Calculated properties

We ran DFT-r2SCAN on ZnV$_2$O$_6$ in C2, no. 5 and found that its theoretical smallest direct gap is 3.059 eV. In experiments on ZnV2O6 (C2/m), the smallest direct gap is 2.6 eV (powder, diffuse reflectance).